DFT results

According to r2SCAN, K3Ag2Cl5 [Imm2] has a D_calc of 3.14 g/cm³, an energy above the convex hull of competing phases of 24 meV/atom and an atomisation energy per atom of 3.05 eV per atom.

At the r2SCAN+D4 level, (H3O)NO3 (nitric acid monohydrate) [No. 146] shows a cell volume per atom of 9.1 Å³/atom. Measurements on (H3O)NO3 (Pna21) find a volume of 9.20 Å³/atom (diffraction).

According to r2SCAN, Th5In3 [No. 140] has a formation energy of -0.27 eV per atom.

According to r2SCAN, B2 TiRe has a D_calc of 13.00 g/cm³, an energy above the convex hull of competing phases of 49 meV/atom, an atomisation energy per atom of 6.54 eV per atom and a DOS(E_F) of 0.71 per eV per atom.

According to r2SCAN, for one domain at 0 K, β-boron oxide has an unsigned longitudinal piezoelectric modulus d in the c direction of 1.6 pC/N.

According to r2SCAN+rVV10, K2TlTe6 [Imm2] has a photon-energy span of the hyperbolic band of 1.86 eV, a CIELAB chroma C*_ab of 4, a lightness index L* of 81, a colour coordinate a* of 0.00, a b* component in CIE L*a*b* color space of 4 and a minimum plasma energy over polarizations of 0.58 eV.

According to r2SCAN, Li4PdHg2Cd [No. 166] has a D_calc of 8.32 g/cm³, an energy above the convex hull of competing phases of 32 meV/atom, an atomisation energy per atom of 1.90 eV per atom and a DOS(E_F) of 0.31 per eV per atom.

At the r2SCAN+rVV10 level, K2NiC2 [No. 164] shows a calculated energy gap of 0.38 eV.